With SCAN, we obtain for a neutral selenium-on-bismuth antisite defect (Se_Bi) (site 3 of 3) in nevskite (BiSe) (36-site supercell) a computed widest gap near the Fermi level of 0.337 eV and a computed gap between filled and empty levels of 0.000 eV.

As measured, SnSSe (alloy, P-3m1) has a band gap of 1.59 eV (nanostructure, diffuse reflectance). Calculations on a neutral vacancy on the selenium sublattice (V_Se) in Janus SnSSe (+0.8% biaxial strain in the (0001) plane, 27-atom supercell) with PBE+D3(BJ) yield a computed widest gap near the Fermi level of 0.339 eV and a computed gap between filled and empty levels of 0.000 eV.

With r2SCAN+D3(BJ), we obtain for tetragonal ordered Sn0.0625Si0.4375Ge0.5 (space group I-4m2) a computed widest gap near the Fermi level of 0.664 eV and a computed gap between filled and empty levels of 0.664 eV.

Calculations on a fluorine atom occupying an oxygen lattice site (F_O) (next to 2 Al, 1 Ga and 1 Zn) in rhombohedral ordered ZnGa0.5Al1.5O4 (space group R-3m) (1 in every 16 substituted) with PBE yield a computed widest gap near the Fermi level of 3.096 eV and a computed gap between filled and empty levels of 0.000 eV.

Calculations on a neutral vacancy on the zinc sublattice (V_Zn) in monoclinic Be3 O3 Se1 Zn1 (space group Pm) (32-site supercell) with HSE06@PBE (remark: doubtful) yield a computed widest gap near the Fermi level of 1.526 eV and a computed gap between filled and empty levels of 1.526 eV.

Calculations on neutral interstitial aluminum (Al_i) in monoclinic Al2 Ga4 N1 P5 (space group C2) (36-site supercell) with r2SCAN yield a computed widest gap near the Fermi level of 0.857 eV and a computed gap between filled and empty levels of 0.000 eV.

With r2SCAN, we obtain for a chlorine atom occupying an oxygen lattice site (Cl_O) (site 3 of 6) in trigonal lanthanum yttrium oxide (La3YO6) (space group P3m1) (1 in every 18 substituted) a computed widest gap near the Fermi level of 3.828 eV and a computed gap between filled and empty levels of 0.000 eV.

In experiments on GaP0.8As0.2 (alloy, F-43m), the band gap is 2.2 eV (300 K). With PBEsol+D3, we obtain for monoclinic ordered GaP0.8As0.2 (space group Cm) a computed widest gap near the Fermi level of 1.457 eV and a computed gap between filled and empty levels of 1.457 eV.

Calculations on neutral interstitial lithium (Li_i) in rhombohedral ordered Na0.5Li0.5Ta0.5Nb0.5O3 (space group R3) (40-site supercell) with HSE03 (remark: doubtful: the moment doesn't fit the electron count, so bands are partly filled on this k-mesh) yield a computed widest gap near the Fermi level of 3.760 eV, a computed gap between filled and empty levels of 0.000 eV, a net spin moment of the cell of 0.750 μB and a largest spin moment on one atom of 0.123 μB.

Calculations on a neutral vacancy on the aluminum sublattice (V_Al) (site 6 of 9) in monoclinic Al12 As9 P2 Sb1 (space group Pm) (24-site supercell) with HSE06 yield a computed widest gap near the Fermi level of 1.374 eV and a computed gap between filled and empty levels of 0.000 eV.

Calculations on a sheet of Ge2SSe with HSEsol yield a computed widest gap near the Fermi level of 1.479 eV and a computed gap between filled and empty levels of 1.479 eV.

Calculations on a tin atom occupying an aluminum lattice site (Sn_Al) (site 2 of 4) in monoclinic ordered AlAs0.875Sb0.125 (space group C2) (1 in every 16 substituted) with PBEsol yield a computed widest gap near the Fermi level of 1.091 eV and a computed gap between filled and empty levels of 0.000 eV.

With r2SCAN, we obtain for H substituting for O in Ge2N2O (space group Cmc21) (25% H) a computed widest gap near the Fermi level of 1.583 eV and a computed gap between filled and empty levels of 0.346 eV.

Calculations on WMoSe3Te (space group Imm2) with HSE06 yield a computed widest gap near the Fermi level of 1.126 eV and a computed gap between filled and empty levels of 1.126 eV.

As measured, Mg0.25Zn0.75O (alloy, wurtzite, P63mc) has a band gap of 3.8 eV (film, 300 K, optical absorption). Calculations on a neutral Mg-on-Zn antisite in MgZn3O4 (space group Pm-3m) (32-atom cell) with r2SCAN yield a computed widest gap near the Fermi level of 1.982 eV and a computed gap between filled and empty levels of 1.982 eV.

Experiment gives C (Fd-3m) a band gap of 5.45 eV (diamond, undoped). With PBE, we obtain for cubic C (space group Fd-3m) a computed widest gap near the Fermi level of 4.126 eV and a computed gap between filled and empty levels of 4.126 eV.

In experiments on unstrained ZnTe (sphalerite, F-43m), the band gap is 2.25 eV (at Γ). With PBE+D3, we obtain for ZnTe (space group I-4m2) (under +1.5% of biaxial strain in the (001) plane) a computed widest gap near the Fermi level of 1.154 eV and a computed gap between filled and empty levels of 1.154 eV.

With PBE0, we obtain for orthorhombic ordered Ge0.5Si0.5O2 (space group Cmmm) a computed widest gap near the Fermi level of 5.720 eV and a computed gap between filled and empty levels of 5.720 eV.

Calculations on a germanium atom occupying an arsenic lattice site (Ge_As) in ilmenite-type LiAsO3 (space group R-3) (1 in every 8 substituted) with PBEsol yield a computed widest gap near the Fermi level of 3.717 eV and a computed gap between filled and empty levels of 0.000 eV.

Calculations on a neutral vacancy on the indium sublattice (V_In) in monoclinic scandium indium nitride (Sc5In2N7) (space group C2/m) (28-site supercell) with PBEsol yield a computed widest gap near the Fermi level of 1.031 eV and a computed gap between filled and empty levels of 0.000 eV.

With HSE06, we obtain for triclinic S2 Se2 Te3 Zn7 (space group P1) a computed widest gap near the Fermi level of 2.022 eV and a computed gap between filled and empty levels of 2.022 eV.

Experimentally, undoped BaZr0.5Ti0.5O3 (alloy, Pm-3m) has a band gap of 3.3 eV (diffuse reflectance). With PBEsol, we obtain for a fluorine atom occupying an oxygen lattice site (F_O) (next to 1 Ti) in tetragonal ordered BaZr0.5Ti0.5O3 (space group P4mm) (1 in every 24 substituted) a computed widest gap near the Fermi level of 2.416 eV and a computed gap between filled and empty levels of 0.000 eV.

Calculations on B substituting for Si in TiSnSi2O8 (space group Immm) (1 in 6) with LDA yield a computed widest gap near the Fermi level of 1.492 eV and a computed gap between filled and empty levels of 0.032 eV.

With PBE0, we obtain for a neutral Se-on-Te antisite (next to 3 W) in W3MoSe6Te2 (space group Pm) (24-atom cell) a computed widest gap near the Fermi level of 1.950 eV and a computed gap between filled and empty levels of 1.950 eV.

With PBE, we obtain for a neutral Li interstitial in Si3Sn (space group P-4m2) (under +1.6% of biaxial strain in the (001) plane, 32-atom cell) a computed widest gap near the Fermi level of 0.341 eV and a computed gap between filled and empty levels of 0.000 eV.

Calculations on a neutral sulfur-on-selenium antisite defect (S_Se) in tetragonal ordered CdS0.5Se0.5 (space group P-4m2) (32-site supercell) with HSE06@PBE yield a computed widest gap near the Fermi level of 1.513 eV and a computed gap between filled and empty levels of 1.513 eV.

Calculations on trigonal ordered Cd0.5Zn0.5Te (space group P3m1) ((0001) biaxial strain, ε∥ = +1.5%) with PBEsol yield a computed widest gap near the Fermi level of 0.697 eV and a computed gap between filled and empty levels of 0.697 eV.

With PBE0@PBE, we obtain for a neutral boron-on-arsenic antisite defect (B_As) in cristobalite-type BAsO4 (30-site supercell) a computed widest gap near the Fermi level of 4.037 eV, a computed gap between filled and empty levels of 3.213 eV, a net spin moment of the cell of 2 μB and a largest spin moment on one atom of 0.281 μB.

Calculations on Ge substituting for Sb in PbSb2O3S3 (space group Cm) (1 in 6) with r2SCAN yield a computed widest gap near the Fermi level of 0.834 eV and a computed gap between filled and empty levels of 0.762 eV.

Calculations on tetragonal lithium manganese niobium oxide (LiMnNbO4) (space group P4322) with r2SCAN yield a computed widest gap near the Fermi level of 2.030 eV and a computed gap between filled and empty levels of 2.030 eV.

Measurements on ZrS2 (P-3m1) find a band gap of 1.82 eV. With HSE03, we obtain for monoclinic zirconium sulfide (ZrS2) (space group P21/c) a computed widest gap near the Fermi level of 1.121 eV and a computed gap between filled and empty levels of 1.121 eV.

With r2SCAN+rVV10, we obtain for tetragonal lithium titanium fluoride (Li2TiF6) (space group P42/mnm) a computed widest gap near the Fermi level of 5.103 eV and a computed gap between filled and empty levels of 5.103 eV.